Simulation summary

wolframite-type MgWO4 (space group P2/c) (+1.6% biaxial strain in the (001) plane) was studied in DFT (r2SCAN), where its lowest zone-centre optic mode frequency (negative when imaginary) equals 92.26 cm-1, its ε∞ (isotropic average) equals 4.047 and its direction-averaged n(0) equals 2.012. In the lab, unstrained MgWO4 (P2/c) shows a refractive index of 2.0478 (at 633 nm, middle principal value, prism coupler).
Within r²SCAN+SOC, TaNb4 (space group I4/mmm, no. 139) is found to have a density of electronic states g(E) within roughly 0.2 eV on either side of the Fermi level of 1.416 states/eV per atom.
Within DFT (r2SCAN), wurtzite InP (space group P63mc) (remark: without LO-TO splitting) is found to have a top zone-centre optical mode of 332 cm-1. Experiment gives InP (F-43m) a highest zone-centre phonon of 304 cm⁻¹ (at room temperature, by Raman scattering, on a single crystal).
LiRuPdIn (space group F-43m, no. 216) was studied in hybrid DFT (HSE06), where its density of electronic states g(E) within roughly 0.2 eV on either side of the Fermi level equals 0.572 states/eV per atom, its average Fermi velocity equals 6.265 10⁵ m/s, its VRH shear modulus G equals 47.15 GPa, its E_VRH equals 126.2 GPa, its C11 equals 168.5 GPa and its C12 equals 111.2 GPa.
Within SevenNet-l3i5 (machine-learned potential), SnGeSi (space group P3m1) (+1% biaxial strain in the (0001) plane) is found to have a lowest zone-centre optic mode frequency (negative when imaginary) of 48.74 cm-1.
gallium vanadate (space group F-43m, no. 216) (in the unit cell of AlVO4) was studied in PET-OMat-S+D3(BJ) (machine-learned potential) (remark: without LO-TO splitting), where its top zone-centre optical mode equals 1092 cm-1.
Within SCAN, HfNbCu (space group P4/nmm, no. 129) is found to have an enthalpy of formation of -0.1 eV atom⁻¹.
Within PBEsol on HSE06 bands + SOC, Al2AsSb (space group P3m1, no. 156) ((0001) plane strained biaxially by -0.5%) is found to have an isotropic average of the electron mobility at T = 300 K of 3133 cm²/Vs, a mean electron mobility in the plane of strain at 300 K of 3338 cm²/Vs, an electron mobility μ⊥ (perpendicular to the strained plane, T = 300 K) of 2723 cm²/Vs, a hole mobility at 300 K averaged over x, y and z of 677.7 cm²/Vs, an average hole mobility in the strained plane at 300 K of 930.7 cm²/Vs and a component of the hole mobility tensor normal to the strained plane at 300 K of 171.8 cm²/Vs.
CsAuHgTe2 (space group Cmme, no. 67) was studied in rev-vdW-DF2, where its enthalpy of formation equals -0.5 eV atom⁻¹.
Within PET-OMat-S (machine-learned potential), SrHfPtAs2 (space group I-4m2) is found to have an enthalpy of formation of -0.9 eV atom⁻¹.
Within DFT (r2SCAN), Mg2Zn2OTe3 (space group Cm, no. 8) is found to have a calculated density of 4.799 g cm⁻³, an average nearest-neighbor distance of 2.310 Å, a lattice parameter a of 14.02 Å, a cell parameter along the b axis of 4.240 Å, a unit cell dimension c of 6.987 Å and an angle between the a and c axes of the conventional cell of 105.6 °.
Within SCAN+rVV10, Zr2RuZn (space group P4/mmm, no. 123) is found to have an enthalpy of formation of -0.6 eV atom⁻¹.
Within DFT-PBEsol, AlB2N3 (space group P63mc) (-1.5% biaxial strain in the (0001) plane) (remark: without LO-TO splitting) is found to have a top zone-centre optical mode of 1248 cm-1.
Within r²SCAN+D3(BJ)-ATM, MgHfSiO5 (space group Cc) (at 12 GPa) is found to have an ε∞ (isotropic average) of 3.261 and a direction-averaged n(0) of 1.806.
In2BiS (space group R-3m, no. 166) was studied in DFT (LDA), where its density of electronic states g(E) within roughly 0.2 eV on either side of the Fermi level equals 0.465 states/eV per atom and its average Fermi velocity equals 8.107 10⁵ m/s.
Within DFT (r2SCAN), BaMnGe (space group P4/nmm, no. 129) (ε_biax = -3% in the (100) plane, all other strains zero) is found to have a density of electronic states g(E) within roughly 0.2 eV on either side of the Fermi level of 0.573 states/eV per atom, a degree of spin polarisation around EF of -0.57 %, a largest on-site spin moment of 4.101 μB, an E(ε) − E(0) of 9.529 meV per atom and an avg. in-plane stress (+ = tension) of -1.727 GPa. In the lab, unstrained BaMnGe (P4/nmm) shows an ordered moment of 3.7 μB (powder, for Mn, neutron diffraction).
LiTi2C (space group R3m) was studied in rev-vdW-DF2, where its theoretical E_gap equals 0.0 eV.
Within DFT (r2SCAN), InAl4PAs4 (space group R3m) (+1.5% uniaxial strain along [0001]) is found to have a static k value of 11.
strontium disulfide (space group I4/mcm, no. 140) (pressure: 4.5 GPa) was studied in DFT (LDA), where its cell volume per atom equals 21 Å³/atom.
Within DFT (r2SCAN), Y2Sc6C (space group Fm-3m, no. 225) is found to have a cell volume per atom of 24 Å³/atom.
Within optB86b-vdW, Nb3C2 (space group C2/m, no. 12) is found to have a density of electronic states g(E) within roughly 0.2 eV on either side of the Fermi level of 0.522 states/eV per atom.
Within PBEsol+DMFT, Co3CuAl2 (space group P4mm, no. 99) ((001) plane strained biaxially by -3%) is found to have a highest long-lived on-site d-electron moment in the paramagnetic (PM) phase of 0.651 μB, a largest unscreened (instantaneous) d-shell local moment of 1.504 μB and a mass enhancement m*/m of 1.964.
Within DFT (r2SCAN), CsRbLiRhBr6 (space group P3m1, no. 156) (ε_biax = +3% in the (11-20) plane, all other strains zero) is found to have a static k value of 8.
Within DFT-PBEsol, NaLi2GaI4 (space group I4/mmm, no. 139) is found to have an effective mass of electrons of 0.25 m_e.
ZrMoN2 (space group Pmmn, no. 59) (in the unit cell of ZrTiN2) was studied in DFT-PBEsol, where its density of electronic states g(E) within roughly 0.2 eV on either side of the Fermi level equals 0.574 states/eV per atom.
Within LAK, Cu3Ni (space group Pm-3m, no. 221) (in the unit cell of Cu3Al) is found to have a magnetic moment per atom of 0.0 Bohr magnetons per atom.
SrGa2P2 (space group R-3m, no. 166) was studied in optB88-vdW (remark: without LO-TO splitting), where its top zone-centre optical mode equals 306 cm-1.
Within DFT-PBEsol, PdPtCl6 (space group R-3, no. 148) is found to have a bulk modulus K of 39 GPa.
Pb3Mg2S3Se2 (space group R3m) was studied in DFT-PBEsol, where its enthalpy of formation equals -0.8 eV atom⁻¹.
CaMgSe2 (space group R3m, no. 160) was studied in PET-MAD-S 1.6 (machine-learned potential), where its C44 equals 27.46 GPa, its VRH Poisson's ratio equals 0.239, its vL (polycrystal) equals 5.041 km/s, its transverse acoustic velocity vT in polycrystalline form equals 2.951 km/s and its Debye temperature from elastic wave velocities equals 340.6 K.
3R-NbS2 (space group R3m) was studied in DFT (LDA), where its density of electronic states g(E) within roughly 0.4 eV on either side of the Fermi level equals 0.728 states/eV per atom.
Within PET-MAD-S 1.6 (machine-learned potential), GaSb4As5 (space group Cm, no. 8) is found to have a cell volume per atom of 34 Å³/atom.